Computed values

1. trigonal TaMoS<sub>3</sub>Se [No. 156], S-site Sb (Sb<sub>S</sub>) (site 1 of 3), 1/12 substitution: r²SCAN+D3(BJ) density of states within about 0.4 eV of the Fermi energy 0.312 states/eV per atom
2. HfSn<sub>3</sub>Te<sub>4</sub>S<sub>4</sub>, 2D form: PET-MAD-S 1.6 (machine-learned potential) E<sub>mix</sub> (reference: HfSn<sub>3</sub>S<sub>8</sub> and HfSn<sub>3</sub>Te<sub>8</sub> sheets of the same type) 5.257 meV atom⁻¹
3. monoclinic GeSi<sub>9</sub>C<sub>2</sub> [No. 8], Si-site Al (Al<sub>Si</sub>) (site 4 of 9), 1/18 substitution: r²SCAN+SOC (remark: doubtful: it includes the strain energy of another functional's geometry) ΔE<sub>sub</sub> 0.33 eV
4. (110) cubic SnGe surface [No. 216], H-capped slab of thickness 10.8 Å: PBE+D3(BJ) conduction band minimum below the vacuum level 3.89 eV
5. rhombohedral InAlAsSb [No. 160]: GGA-PBEsol unit-cell parameter a 4.300 Å, lattice constant c 21.27 Å, mass per unit volume 4.951 g/cc, mean nearest-neighbour (NN) spacing 2.606 Å, separation of the closest pair of atoms 2.572 Å
6. β-Si<sub>3</sub>N<sub>4</sub> [No. 176]: HSE03 calculated width of the largest electronic gap close to E<sub>F</sub> 5.561 eV, calculated energy separation between the highest filled and lowest empty states 5.561 eV [measured: Si3N4 (amorphous): band gap 5.0 eV (298 K)]
7. alpha-Li<sub>3</sub>N: HSE calculated width of the largest electronic gap close to E<sub>F</sub> 2.045 eV, calculated energy separation between the highest filled and lowest empty states 2.045 eV [measured: band gap 2.2 eV (300 K)]
8. Al2GaInN4 [Cm], neutral native gallium interstitial, 32-atom supercell, referenced to the pure elements: optB88-vdW (remark: doubtful: it includes the strain energy of another functional's geometry) ΔE<sub>f</sub> 7.65 eV
9. trigonal TiSiC<sub>2</sub> [No. 156], C-site P (P<sub>C</sub>) (site 8 of 8), 1/24 substitution: GGA-PBEsol (remark: doubtful) cell spin magnetic moment 0.000 μ_B, largest local magnetic moment (spin contribution) 0.000 μ_B
10. (11-20) trigonal GaAl<sub>2</sub>PAs<sub>2</sub> surface [No. 156], film 4.0 angstroms in thickness: PBE+D3(BJ) conduction band minimum below the vacuum level 3.71 eV
11. NbW [P21/m]: GGA-PBE unit-cell parameter a 2.800 Å, lattice parameter b 4.558 Å, lattice constant c 5.377 Å, mass per unit volume 13.60 g/cc, mean nearest-neighbour (NN) spacing 2.777 Å, interaxial angle β in the conventional cell 99.91 °
12. orthorhombic HfNiSi<sub>2</sub> [No. 31]: optB88-vdW density of states within about 0.2 eV of the Fermi energy 0.272 states/eV per atom
13. alpha-CsHF2 [I4/mcm], Cl substituting for F, 1 in 16: GGA-PBEsol unit-cell parameter a 6.189 Å, lattice constant c 7.768 Å, average distance from the impurity site to its closest neighbour 1.665 Å, atomic volume change ΔΩ/Ω<sub>0</sub> 3.841 %
14. SnCuO2 [P4mm], In substituting for Cu, 1 in 8: rVV10 density of states within about 0.4 eV of the Fermi energy 0.272 states/eV per atom
15. rhombohedral SnPbSTe [No. 160]: GGA-PBE mean atomic volume 30.1 A^3/atom
16. rhombohedral Li<sub>2</sub>TaNbO<sub>6</sub> [No. 146]: GW (G₀W₀@PBE) calculated bandgap energy 5.19 eV
17. monoclinic Ga<sub>2</sub>S<sub>3</sub> [No. 9]: GGA-PBE separation of the closest pair of atoms 2.242 Å
18. Sc3InN4 [R-3m]: PET-MAD-S 1.6 (machine-learned potential) mean atomic volume 11.6 A^3/atom
19. (010) orthorhombic NiSi surface [No. 59], film 11.4 angstroms in thickness: GGA-PBE density of states within about 0.2 eV of the Fermi energy 0.365 states/eV per atom
20. (11-20) trigonal Mg<sub>2</sub>ZnO<sub>3</sub> surface [No. 164], film 7.5 angstroms in thickness: HSE calculated bandgap energy 2.70 eV
21. tetragonal Zr<sub>2</sub>Ti<sub>3</sub>N<sub>5</sub> [No. 139], N-site C (C<sub>N</sub>) (next to 1 Ti and 5 Zr), doped with 20% carbon: r²SCAN density of states within about 0.4 eV of the Fermi energy 0.382 states/eV per atom
22. (001) orthorhombic TiMo<sub>2</sub> surface [No. 69], film 6.6 angstroms in thickness: DFT-LDA (remark: doubtful: it includes the strain energy of another functional's geometry) γ<sub>surf</sub> 3.23 J/m^2
23. LaRu3Si2 [P6/mmm]: GGA-PBEsol (remark: doubtful: the average over energy may be far from the value at the Fermi level itself, and can even change the other way) density of states within about 0.4 eV of the Fermi energy 0.845 states/eV per atom
24. Bi4S3Te3 [C2/m]: PET-OMAD-S+D3(BJ) (machine-learned potential) mean atomic volume 28.5 A^3/atom
25. (110) B1 SrS surface, film 12.8 angstroms in thickness: HSE conduction band minimum below the vacuum level 1.69 eV
26. orthorhombic GeSiO<sub>4</sub> [No. 31]: r²SCAN calculated min. direct gap 3.684 eV
27. orthorhombic TaWN<sub>2</sub> [No. 44], neutral antisite Ta on the W sublattice (Ta<sub>W</sub>), 32-atom simulation cell: GGA-PBE density of states within about 0.4 eV of the Fermi energy 0.350 states/eV per atom
28. rock-salt NaCl [Fm-3m], (110) surface, 11.9 Å film: r²SCAN+D3(BJ) conduction band minimum below the vacuum level 1.40 eV [measured: NaCl (Fm-3m): electron affinity 0.8 eV (published photoelectric threshold minus luminescence-excitation gap)]
29. hexagonal TaNbC<sub>2</sub> [No. 187], Ta-site Ru (Ru<sub>Ta</sub>) (site 1 of 2), 1/9 substitution: GGA-PBE density of states within about 0.4 eV of the Fermi energy 0.424 states/eV per atom
30. orthorhombic Ge<sub>5</sub>Si [No. 44], neutral Si self-interstitial (Si<sub>i</sub>), biaxially strained by -0.75% in the (001) plane, supercell of 54 atoms, germanium-rich: WC (remark: doubtful: it includes the strain energy of another functional's geometry) ΔE<sub>f</sub> 3.36 eV
31. PdPtSe2S2 [P-1]: GGA-PBEsol mean atomic volume 20.7 A^3/atom
32. (001) orthorhombic HfPdSi surface [No. 62], film 7.6 angstroms in thickness: GGA-PBE γ<sub>surf</sub> 2.30 J/m^2